When a substitutional Ag impurity at the Pb site in a sheet of PbSb₂Te₄ (site fraction 1/4) is calculated with SevenNet-0 (machine-learned potential), the substitution energy E_sub is 0.70 eV. We ran revPBE on Mg2LuB6 [Cmmm] and found that its density of electronic states g(E) within roughly 0.4 eV on either side of the Fermi level is 0.189 states/eV per atom. When S substituting for Bi in YLuAsBi [R3m] (25% S) is calculated with DFT (PBE), the density of electronic states g(E) within roughly 0.4 eV on either side of the Fermi level is 0.225 states/eV per atom. We ran DFT (r2SCAN) on In₃SbP₂ [I4̄m2, no. 119] and found that its bulk modulus B0 is 58 GPa. When a (100)-oriented WPtNi surface [Imm2, no. 44] (4.1 Å thick film) is calculated with DFT (PBEsol), the work function φ is 4.93 eV. When SrZn₂P₂ [C2/m, no. 12] is calculated with DFT (PBE), the calculated band gap is 0.84 eV. As measured, SrZn2P2 (P-3m1) has a band gap of 1.7 eV (powder, diffuse reflectance). We ran DFT (r2SCAN) on a neutral N vacancy (next to 3 Mo and 3 W) in W2MoN3 [P-6m2] (24-atom cell) and found that its mean outward relaxation of the nearest neighbours around the defect is -0.033 Å and its maximum host-atom displacement Δr_max is 0.111 Å. We ran DFT (PBE) on a (110)-oriented ordered Ta₀.₅Nb₀.₅C surface [P4/mmm, no. 123] (4.5 Å thick film) (remark: doubtful) and found that its density of electronic states g(E) within roughly 0.2 eV on either side of the Fermi level is 0.398 states/eV per atom. When a (100)-oriented PdNiGeSi surface [Pmn2₁, no. 31] (5.2 Å thick film) is calculated with MACE-MPA-0 (machine-learned potential), the surface energy is 1.30 J/m^2. We ran SevenNet-l3i5 (machine-learned potential) on ZrNiSi2 [Pmn21] and found that its lowest optical-branch frequency at the BZ center (negative for an imaginary mode) is 92.09 cm^-1. When Al₄SiO₈ [C2/m, no. 12] is calculated with rigid-ion Morse (force field), the lowest optical-branch frequency at the BZ center (negative for an imaginary mode) is -89.80 cm^-1. We ran DFT-LDA on LaYTa2O8 [P2] and found that its reciprocal of the direction-averaged inverse hole effective mass is 2.056 mₑ. We ran PBE0@PBE on an ultrathin sheet of BiInI₂Br₄ [P1, no. 1] (3L) and found that its EA is 4.07 eV. When hexagonal LiO [P6₃/mmc, no. 194] is calculated with DFT (PBE), the enthalpy of formation is -1.44 eV per atom. As measured, it has a formation enthalpy of -151.9 kcal/mol for Li2O2 (298 K). We ran PET-MAD-S 1.6 (machine-learned potential) on Si2GeC [P-4m2] and found that its mean atomic volume is 15.0 Å³ per atom. We ran PET-OMAD-S (machine-learned potential) on a substitutional As impurity at the Ge site in WSiGe [Pmmn, no. 59] (site fraction 1/8) and found that its substitution energy E_sub is 0.28 eV. We ran DFT (PBE) on a (001)-oriented C49 HfSi₂ surface (3.6 Å thick film) and found that its work function φ is 4.10 eV. Experiment gives HfSi2 (Cmcm) a work function of 4.51 eV (298 K). When a (110)-oriented anatase-type ZrO₂ surface [I4₁/amd, no. 141] (7.1 Å thick film) is calculated with DFT (PBE), the EA is 2.61 eV. When ZrO2 (phase not stated) is measured, the electron affinity is 2.4 eV. We ran PBE+D3(BJ) on an ultrathin sheet of NaGeI₃ [P2₁/m, no. 11] (layer number N = 1) and found that its cleavage energy is 0.28 J/m^2. When P substituting for S in In4TeSe2S [P3m1] (1 in 4) is calculated with hybrid DFT (HSE06) (remark: doubtful), the total spin moment per cell is 0.500 μ_B and the largest local magnetic moment (spin contribution) is 0.149 μ_B. We ran PET-OMat-S (machine-learned potential) on a (112̄0)-oriented Al₂Cu surface [P3̄m1, no. 164] (5.7 Å thick film) and found that its surface energy is 1.09 J/m^2. When a (010)-oriented ordered Sn₀.₅Si₀.₅O₂ surface [P2₁2₁2, no. 18] (9.8 Å thick film) is calculated with SevenNet-0 (machine-learned potential), the surface energy is 0.71 J/m^2. We ran rSCAN on neutral antisite C on the B sublattice (next to 5 B and 1 C) in boron carbide (B₁₃C₂) (30-atom supercell, C-rich conditions) (remark: doubtful: it includes the strain energy of another functional's geometry) and found that its formation energy E_f is 0.04 eV. We ran PBE+D3(BJ) on an ultrathin sheet of SnPtS₂Se₂ [P2/m, no. 10] (layer number N = 1) and found that its reciprocal of the direction-averaged inverse hole effective mass is 0.519 mₑ.